Computed values

* NaInP (P1̄): DFT (PBEsol) volume 23.6 Å³/atom
* MgNi₂Zn₃Si₂ (P3m1): r2SCAN meta-GGA density 5.989 g/cm³, mean distance to the nearest neighbour 2.442 Å, lattice constant a 3.979 Å, lattice constant c 7.969 Å, mean distance from the Ni site to its 11 nearest neighbours 2.559 Å
* Ba₄Bi₂S (I4/mmm): SG4 hole mass (harmonic mean over directions) 0.407 m_e
* Cd2SO4 (P2/c): MACE-MPA-0+D3(BJ) (machine-learned potential) (remark: doubtful) bulk modulus 42 GPa
* BaVI₄ (P2/m): BEEF-vdW shear modulus (Hill average) 5.37 GPa, Young's modulus (Hill average) 13.71 GPa, largest spin moment on one atom 2.704 μB, Poisson's ratio (Hill average) 0.278
* titanium dioxide (P6₃/mmc): evGW0@r2SCAN calculated smallest direct gap 6.475 eV [experiment: TiO2 (anatase, I41/amd): smallest direct gap 3.98 eV (experiment quoted from earlier work)]
* CoAu₅In₂Bi₂ (P3m1): r2SCAN meta-GGA (remark: doubtful) density of states within about 0.2 eV of the Fermi level 0.420 states/eV per atom
* Cu₂TiSeTe₂ (Cmc2₁): PET-OMat-S (machine-learned potential) volume 21.4 Å³/atom
* NbNi₅ (F4̄3m), at 1.5 GPa: r2SCAN meta-GGA volume 11.5 Å³/atom
* 1T-hafnium diselenide: rev-vdW-DF2 lowest optical phonon at the zone centre (negative if imaginary) 94.72 cm⁻¹
* SnWS2Se2 (P-3m1): HSE06 hybrid DFT density of states within about 0.2 eV of the Fermi level 0.152 states/eV per atom
* NpFe₂ (Fd3̄m): r2SCAN meta-GGA (remark: doubtful: the run may have ended in a false, metastable or unconverged electronic or spin state) density of states within about 0.2 eV of the Fermi level 1.207 states/eV per atom, spin polarisation near the Fermi level -62.54 %, largest spin moment on one atom 2.354 μB [experiment: ordered moment 1.1 μB (cubic Laves phase (MgCu2 type), for Fe, neutron diffraction or Mössbauer)]
* cesium tetrafluoromanganate(II) (I4/mmm): SevenNet-0 (machine-learned potential) bulk modulus 30 GPa
* Cs₂TlBiCl₆ (Fm3̄m): r2SCAN meta-GGA elastic constant C11 45.61 GPa, elastic constant C12 5.58 GPa, elastic constant C44 0.16 GPa, shear modulus (Hill average) 4.73 GPa, Young's modulus (Hill average) 13.10 GPa
* HTT La₂NiO₄, +3% uniaxial strain along [001]: r2SCAN meta-GGA (remark: not the ground state) calculated band gap 0.00 eV [experiment: unstrained La2NiO4 (K2NiF4 type, I4/mmm): band gap 4.0 eV]
* AsP3 (R3m), -1.5% biaxial strain in the (0001) plane: HSE06+D3(BJ) density of states within about 0.2 eV of the Fermi level 0.063 states/eV per atom
* iron monoaluminide (Pm3̄m), -2% uniaxial strain along [110]: MEAM (force field) volume 12.4 Å³/atom [experiment: unstrained FeAl (Pm-3m): volume 12.32 Å³/atom (diffraction)]
* Sr2HfAsO6 (P21/c): MACE-MPA-0 (machine-learned potential) formation energy -2.76 eV/atom
* stannite-type copper cadmium tin sulfide, -1% uniaxial strain along [110]: HSE06 hybrid DFT calculated band gap 1.26 eV [experiment: unstrained Cu2CdSnS4 (tetragonal, I-42m): band gap 1.4 eV]
* CaCdPH (P6₃mc), +1% biaxial strain in the (0001) plane: TASK calculated band gap 2.14 eV
* SnGaF5 (C2/c): r2SCAN meta-GGA onset of strong absorption (10 per μm) 4.425 eV, reflectance at 589 nm 6.834 %, refractive index at 589 nm 1.708, extinction coefficient at 589 nm 0.000, refractive index at 193 nm 1.739, extinction coefficient at 193 nm 0.565
* In7P2As4Sb (R3m), at 6 GPa: PET-OMAD-S+D3(BJ) (machine-learned potential) volume 25.2 Å³/atom
* Ti₆InBi (Pm3̄): DFT-LDA calculated band gap 0.00 eV
* epsilon-niobium nitride (P6₃/mmc), at 6 GPa: TM density of states within about 0.2 eV of the Fermi level 0.510 states/eV per atom